First-principles data

trigonal MoTi3HfSe10 (P3m1, trigonal) by MS-B86bl (remark: doubtful: it includes the strain energy of another functional's geometry) → ΔHf -0.95 eV atom⁻¹
tetragonal calcium molybdate (CaMoO4) (P4/nbm, tetragonal) by DFT-LDA → computed direct gap Eg,dir 2.848 eV [expt.: CaMoO4 (I41/a): band gap = 3.87 eV (powder, optical band gap)]
tetragonal Cd3BeS4 (I-42m, tetragonal) by r2SCAN meta-GGA → Debye temperature from elastic constants 279.5 K
monoclinic Al3MgSr2 (Cm, monoclinic) by optB88-vdW (remark: doubtful: it includes the strain energy of another functional's geometry) → ΔHf -0.30 eV atom⁻¹